Simulation summary

Bi3FeMo2O12 (C2/c)
functional: r²SCAN+D4
formation enthalpy: -1.83 eV/atom

chalcopyrite AGS
functional: PET-OMat, harmonic, on a structure that the potential relaxed and DFT didn't
remark: without LO-TO splitting
highest Γ-point phonon frequency: 333 cm^-1
measured: highest zone-centre phonon = 368 cm⁻¹ (a transverse E mode)

CaTi2O4-type magnesium chromite
functional: revTPSS
computed direct band gap: 1.66 eV
measured: MgCr2O4 (Fd-3m): band gap = 2.98 eV (nanostructure)

europium titanium oxide (EuTiO3) (Pm-3m)
functional: r²SCAN
cohesive energy per atom: 6.53 eV/atom

Sr4V2O4(Se2O5)(SeO3)4 (Fdd2)
functional: r²SCAN+rVV10
computed bandgap: 2.97 eV
measured: band gap = 2.66 eV (powder, UV-vis diffuse reflectance)

ZrSeS (P3m1)
functional: rev-vdW-DF2
lattice parameter a: 3.712 Å
length of lattice vector c: 5.991 Å

Sr(OH)2 (Pnma)
functional: r²SCAN0
volume: 11.5 Å³ per atom

cerium orthophosphate (CePO4) (P2_1/c)
functional: RPBE
formation enthalpy: -2.76 eV/atom
measured: formation enthalpy = -1964 kJ/mol (powder, 298 K, oxide melt solution calorimetry)

NaCl-type tin monotelluride
functional: PBEsol
effective isotropic shear modulus μ: 30.3 GPa
effective isotropic Young modulus Y: 75.0 GPa
isotropic transverse contraction ratio: 0.238
C11: 137 GPa
C12: 3.0 GPa
C13: 3.0 GPa
measured: shear modulus = 20.8 GPa (isotropic average of measured elastic constants), Young's modulus = 51.2 GPa (ultrasonic pulse echo), Poisson's ratio = 0.267 (isotropic average of measured elastic constants), C11 = 112.5 GPa (298 K), C12 = 7.5 GPa (298 K)

Co2FeGa (Fm-3m)
functional: rVV10
Co spin magnetic moment ms: 1.23 μ_B
Fe spin magnetic moment ms: 2.74 μ_B

filled skutterudite LaRu4P12
functional: PBEsol
effective isotropic shear modulus μ: 105 GPa
effective isotropic Young modulus Y: 264 GPa
isotropic transverse contraction ratio: 0.255
C11: 316 GPa
C12: 111 GPa
C13: 111 GPa

zincblende manganese monosulfide
functional: optB86b-vdW
lattice parameter a: 5.434 Å
measured: a = 5.61 Å (β (red), zinc blende)

EuIrGe3 (I4mm)
functional: HSEsol
lattice parameter a: 4.401 Å
length of lattice vector c: 9.948 Å
measured: a = 4.43, c = 10.041 Å (tetragonal BaNiSn3-type, powder XRD)

geikielite (magnesium metatitanate) (R-3)
functional: RPBE
remark: the highest of several in any direction
longitudinal optical phonon frequency at the Γ point: 765 cm^-1

alpha-beryllium chloride
functional: r²SCAN
volume: 23.7 Å³ per atom
measured: volume = 22.58 Å³/atom (diffraction)

spinel cadmium chromite
functional: BLYP
remark: in its own antiferromagnetic order
net magnetic moment μ: 0.00 μ_B/atom

hexagonal chromium disilicide
functional: HSE06
formation enthalpy: -0.06 eV/atom
measured: formation enthalpy = -100.4 kJ/mol (C40, 298 K)

TbScO3 (Pnma), on the r2SCAN structure
functional: HSE06
remark: 4f levels left out
computed bandgap: 6.33 eV
measured: TbScO3 (Pnma): band gap = 5.61 eV (film, ellipsometry)

OsSe2 (Pa-3)
functional: HSE06+D3
computed bandgap: 0.69 eV

mercurous sulphate (Hg2SO4) (P2/c)
functional: r²SCANh
lattice parameter a: 6.306 Å
b-axis lattice constant: 4.452 Å
length of lattice vector c: 8.389 Å
β angle: 92.31 °
measured: a = 6.277, b = 4.429, c = 8.36 Å (single crystal, 295 K, single-crystal X-ray diffraction, on the paper's own axes)

vanadyl molybdate (VMoO5) (P4/n)
functional: optB86b-vdW
formation enthalpy: -2.25 eV/atom

Pb3O4 (P42/mbc)
functional: revPBE+D3
lattice parameter a: 8.877 Å
length of lattice vector c: 6.717 Å
measured: a = 8.815, c = 6.563 Å (tetragonal)

Nb2AlC MAX phase
functional: rev-vdW-DF2
lattice parameter a: 3.108 Å
length of lattice vector c: 13.888 Å
measured: a = 3.1, c = 13.8 Å (MAX phase)

AgAsSe2 (R-3m)
functional: B3LYP
lattice parameter a: 3.969 Å
length of lattice vector c: 20.274 Å
measured: a = 3.915, c = 20.376 Å (diffraction)